At the r2SCAN level, HgPbSSe (space group P3m1) shows a lattice constant a of 4.289 angstrom, a c-axis length of 7.176 angstrom, a ρ of 7.535 g/cm³ and an average nearest-neighbor distance of 2.641 angstrom.

According to HSE06, K3NbO9Ta2 (space group Cmmm) has a lattice constant a of 5.635 angstrom, a b-axis length of 16.91 angstrom, a c-axis length of 3.985 angstrom, a ρ of 6.266 g/cm³ and an average nearest-neighbor distance of 2.155 angstrom.

According to r2SCAN, Mg2NiSc2 (space group I4/mmm) (-1% isotropic strain within the (001) plane) has a lattice constant a of 3.174 angstrom, a c-axis length of 19.90 angstrom, a ρ of 3.268 g/cm³, an average nearest-neighbor distance of 2.877 angstrom, a smallest first-neighbour distance of nickel of 2.711 angstrom and a maximum first-shell bond length around nickel of 2.711 angstrom.

According to r2SCAN, ordered Cd0.875Zn0.125Se (space group P3m1) has a lattice constant a of 4.292 angstrom, a c-axis length of 28.17 angstrom, a ρ of 5.484 g/cm³ and an average nearest-neighbor distance of 2.616 angstrom.

At the r2SCAN level, ordered Mg0.5Cd0.5Se (space group P-4m2) (-3.6% isotropic strain within the (001) plane) shows a lattice constant a of 4.125 angstrom, a c-axis length of 6.306 angstrom, a ρ of 4.561 g/cm³, an average nearest-neighbor distance of 2.575 angstrom, a smallest first-neighbour distance of selenium of 2.553 angstrom and a maximum first-shell bond length around selenium of 2.640 angstrom.

At the r2SCAN+rVV10 level, AlSnTe3 (space group P-31m) (+2% biaxial strain in the (0001) plane) shows a lattice constant a of 7.278 angstrom, a c-axis length of 7.231 angstrom, a ρ of 5.292 g/cm³, an average nearest-neighbor distance of 2.795 angstrom, a smallest first-neighbour distance of tellurium of 2.789 angstrom and a maximum first-shell bond length around tellurium of 2.872 angstrom.

At the r2SCAN level, double perovskite Ba2O6SbY (space group Fm-3m) shows a lattice constant a of 8.434 angstrom, a ρ of 6.436 g/cm³ and an average nearest-neighbor distance of 2.213 angstrom. Measurements on Ba2O6SbY (Fm-3m) find a = 8.403 Å.

At the r2SCAN level, ordered Ga0.5Al0.5As0.5Sb0.5 (space group P3m1) shows a lattice constant a of 4.163 angstrom, a c-axis length of 6.880 angstrom, a ρ of 4.717 g/cm³, an average nearest-neighbor distance of 2.514 angstrom, a smallest first-neighbour distance of aluminum of 2.516 angstrom and a maximum first-shell bond length around aluminum of 2.682 angstrom.